Calculated properties

rhombohedral ordered Ga$_{0.5}$Al$_{1.5}$O$_3$ (R3), +1.5% biaxial strain in the (11-20) plane, other dimensions held by DFT-PBEsol -> strain energy E$_s$ 6.258 meV atom⁻¹, average in-plane stress (σ$_{xx}$ + σ$_{yy}$)/2 (tensile > 0) 7.807 GPa
Ti3IrSi4 (Pm), -0.75% uniaxial strain along [100] by r2SCAN+D3(BJ)-ATM -> volume 14.1 Å³ per atom
triclinic HFeO$_2$ (P-1), at 4 GPa by r2SCANh -> maximum site-projected spin moment 4.122 μB [experimental value: HFeO2 (Pnma): ordered moment 3.64 μB (for Fe, at 65 K, by neutron diffraction, on a powder)]
Hf3S4Se2, sheet, +1.5% biaxial strain in its plane by WC -> directionally averaged hole effective mass (harmonic mean) 0.216 mₑ
cubic Y$_2$Mn$_2$O$_7$ (Fd-3m), +2% biaxial strain in the (110) plane, other dimensions held by DFT-PBEsol (remark: doubtful) -> m$_e$* 1.08 mₑ
monoclinic ZrPtS$_4$ (P2/m) by PBE+D3(BJ) -> length of lattice vector a 5.626 Å, b-axis lattice constant 3.608 Å, lattice parameter c 5.826 Å, ρ 5.829 g/cm^3, mean nearest-neighbour distance 2.449 Å, cell angle beta (conventional cell) 92.91 °
monoclinic RhCo$_3$ (P2$_1$/m) by DFT (LDA) -> formation energy from the elements 0.06 eV per atom
rhombohedral BaAl$_2$HfO$_6$ (R32) by RPBE -> m$_e$* 0.65 mₑ
hexagonal TiSiO$_4$ (P6$_3$mc) by DFT-PBE -> volume 20.9 Å³ per atom
rhombohedral Sm$_2$Fe$_{15}$In$_2$ (R-3m) by DFT-PBE -> volume 14.5 Å³ per atom
ZrN (P63/mmc) by DFT (r2SCAN) (remark: without LO-TO splitting) -> highest-frequency Γ mode without LO–TO splitting 467 1/cm
Be12Hf (I4/mmm) by LAK (remark: doubtful: it includes the strain energy of another functional's geometry) -> formation energy from the elements -0.16 eV per atom
monoclinic TiPtS$_2$Se$_2$ (P2/m) by MACE-MPA-0+D3(BJ) (machine-learned potential) -> lowest q = 0 optical phonon frequency ν$_{opt}$ (minus sign if imaginary) -75.43 1/cm
Pb₃SSeTe (P3m1, no. 156) by DFT-PBEsol -> m$_e$* 0.12 mₑ
rhombohedral Ti$_2$Fe$_4$InAs (R-3m) by revPBE (remark: doubtful: it includes the strain energy of another functional's geometry) -> formation energy from the elements -0.20 eV per atom
K2LiFeF6 (P-3m1) by DFT-PBE (remark: without LO-TO splitting) -> highest-frequency Γ mode without LO–TO splitting 573 1/cm
rhombohedral Sc$_2$BiAlO$_6$ (R3) by DFT-PBEsol -> formation energy from the elements -2.82 eV per atom
BiSbS3, sheet, +3% biaxial strain in its plane by PBEsol+D3(BJ) (remark: doubtful) -> electron affinity 5.58 eV
trigonal In$_4$Te$_2$SeS (P3m1) by PET-OMat-S+D3(BJ) (machine-learned potential) -> formation energy from the elements -0.38 eV per atom
SnTeO4 (Cmmm), at 15 GPa by PBE0@PBE -> calculated band-gap energy 2.07 eV
trigonal CdHgZnTe$_3$ (P3m1), -0.8% uniaxial strain along [11-20] by DFT-PBE -> length of lattice vector a 4.590 Å, lattice parameter c 11.28 Å, ρ 6.181 g/cm^3, mean nearest-neighbour distance 2.771 Å, d$_{min}$(Te–first shell) 2.675 Å, longest Te bond length in the first coordination shell 2.865 Å
hexagonal TaSiC$_2$ (P6$_3$mc), +3% uniaxial strain along [1-100] by DFT-PBE -> DOS within ~0.2 eV of E$_F$ 0.359 states/eV per atom, strain energy E$_s$ 10.91 meV atom⁻¹, σ (uniaxial, tension positive) 9.380 GPa
Ta2NbCN2 (Pm) by DFT (r2SCAN) (remark: doubtful: it includes the strain energy of another functional's geometry) -> formation energy from the elements -1.05 eV per atom
hexagonal ordered Sr$_{0.5}$Ca$_{0.5}$O (P-6m2) by rigid-ion Morse (force field) -> bulk modulus K 91 GPa